At the DFT (r2SCAN) level, Pd2Si3 (P63/mmc, #194) (+1.2% uniaxial deformation along [0001]) shows a unit cell dimension a of 3.844 Å, a lattice constant c of 12.34 Å, a D_calc of 6.246 g/cc, a mean NN distance of 2.470 Å, a shortest Si–neighbor distance in the first coordination shell of 2.440 Å and a maximum distance from Si to its first-shell neighbors of 2.613 Å.
According to DFT (r2SCAN), Cd2Ni3Si (R-3m, #166) has a unit cell dimension a of 5.067 Å, a lattice constant c of 10.96 Å, a D_calc of 8.772 g/cc and a mean NN distance of 2.464 Å.
At the DFT (r2SCAN) level, Y2ScZn (P4mm, #99) shows a unit cell dimension a of 3.467 Å, a lattice constant c of 8.639 Å, a D_calc of 4.607 g/cc and a mean NN distance of 3.072 Å.
At the DFT (r2SCAN) level, WAu5 (Cmmm, #65) shows a unit cell dimension a of 4.341 Å, a length of lattice vector b of 11.94 Å, a lattice constant c of 3.986 Å, a D_calc of 18.78 g/cc and a mean NN distance of 2.782 Å.
At the DFT (r2SCAN) level, Ca6Mg2O (Fm-3m, #225) shows a unit cell dimension a of 10.25 Å, a D_calc of 1.881 g/cc and a mean NN distance of 2.724 Å.
At the DFT (r2SCAN) level, wurtzite BeS (P63mc) (+2% biaxial strain in the (0001) plane) shows a unit cell dimension a of 3.506 Å, a lattice constant c of 5.630 Å, a D_calc of 2.276 g/cc, a mean NN distance of 2.119 Å, a shortest Be–neighbor distance in the first coordination shell of 2.119 Å and a maximum distance from Be to its first-shell neighbors of 2.140 Å. Measurements on unstrained BeS (ZnS type, F-43m) find a density of 2.36 g/cm³.
At the DFT (r2SCAN) level, 2H-AgAlO2 (+1% uniaxial deformation along [0001]) shows a unit cell dimension a of 2.875 Å, a lattice constant c of 12.38 Å, a D_calc of 6.249 g/cc, a mean NN distance of 1.973 Å, a shortest Al–neighbor distance in the first coordination shell of 1.920 Å and a maximum distance from Al to its first-shell neighbors of 1.920 Å. Measurements on unstrained AgAlO2 (P63/mmc) find a = 2.896, c = 12.219 Å (diffraction).
At the DFT (r2SCAN) level, Mo2RuNi (P4/mmm, #123) shows a unit cell dimension a of 3.790 Å, a lattice constant c of 3.818 Å, a D_calc of 10.65 g/cc, a mean NN distance of 2.680 Å and a smallest separation between any ruthenium atom and another atom of 2.680 Å.